1. In3GaP2As2 (Cmm2): LDA (remark: doubtful: the gap is so narrow that the bands may be crossed or inverted) computed E_gap 0.02 eV
2. K2Hf2O5 (C2/m): LDA (remark: doubtful: it includes the strain energy of another functional's geometry) heat of formation -3.10 eV/atom
3. Cs3Rb2AuSbP (R3m): MS0 atomic volume 40.5 Å3/atom
4. Ba2Ga3Ge (Imm2): PBEsol mass density 5.624 g cm⁻³, mean nearest-neighbor separation 2.835 Å, lattice constant a 4.357 Å, cell length b 10.02 Å, lattice parameter c 7.527 Å, average distance from the Ga site to its 3 nearest neighbors 2.504 Å
5. KAuCl4 (C2/c): r2SCAN heat of formation -1.11 eV/atom [measured: KAuCl4 (P21/c): formation enthalpy = -609 kJ/mol (isoperibol solution calorimetry)]
6. CdHgZnS3 (P3m1): LDA hole effective mass (harmonic mean over directions) 0.203 m_0, modulus of rigidity (Hill average) 15.77 GPa, E_VRH 44.38 GPa, elastic stiffness c11 103.2 GPa, elastic stiffness c12 66.66 GPa
7. TiPt3Ag2 (Cmmm): HSE06 θD^el 268.7 K
8. InBiNb2O8 (I-4): GAM heat of formation -1.88 eV/atom
9. ZnGaAlS4 (I-4), +2.4% biaxial strain in the (001) plane: HSE06@PBE computed E_gap 3.84 eV
10. Hf4VSSe9 (P3m1), on the lattice of Hf4ZrSSe9: r2SCAN+D3(BJ) N(E) within ~0.4 eV of EF 0.203 states/eV per atom, spin polarization around the Fermi energy 69.89 %, highest spin moment of any atom 1.538 μ_B
11. MgCu2-type LaAl2: HISS bulk modulus K 72 GPa [measured: bulk modulus = 69 GPa]
12. Co2Pd3 (C2/m): PBEsol net spin moment 0.96 μB per atom
13. MnCu4In3 (P3m1): PET-OMat-S (machine-learned potential) lowest optical phonon frequency at Γ (imaginary shown as negative) 28.39 cm^-1
14. anatase (TiO2), +2.25% [001]/[110] shear strain: MACE-MPA-0 (machine-learned potential) energy difference ΔE with respect to the unstrained lattice 0.992 meV per atom, σ_shear 1.208 GPa
15. Sc5In3 (P6_3/mcm): MACE-MPA-0 (machine-learned potential) atomic volume 24.0 Å3/atom
16. AuAlTiSe4 (I-4): HSE06 mass density 5.414 g cm⁻³, mean nearest-neighbor separation 2.427 Å, lattice constant a 5.733 Å, lattice parameter c 10.97 Å, average distance from the Au site to its 4 nearest neighbors 2.610 Å
17. B3NAs2 (P3m1): r2SCAN heat of formation 0.10 eV/atom
18. Tl3BiTe4 (I4/mmm): HSE06 computed E_gap 0.00 eV
19. LiLa2AuO2Te2 (P-4m2): PBEsol bulk modulus K 68 GPa
20. Cd2As3I (C2/c), +1% biaxial strain in the (010) plane: PBEsol atomic volume 26.6 Å3/atom [measured: unstrained Cd2As3I (C2/c): volume = 26.35 Å³/atom (diffraction)]
21. Mo3Ir2NiSi3 (P3m1), at the lattice parameters of Mo3Co2NiSi3: LDA N(E) within ~0.2 eV of EF 0.546 states/eV per atom
22. Sc3Ru2Zn4 (C2/m): r2SCAN bulk modulus K 108 GPa
23. NbS2 (R-3m), +1.5% [1-100] uniaxial strain: PBEsol+DMFT maximum long-time d-shell magnetic moment in the paramagnetic phase 0.163 μ_B, maximum instantaneous local moment of a d shell 1.675 μ_B, ratio of the quasiparticle effective mass to the band mass 1.121
24. HfV8Mo2W (P3m1), pressurized to 10 GPa: PBEsol N(E) within ~0.4 eV of EF 0.759 states/eV per atom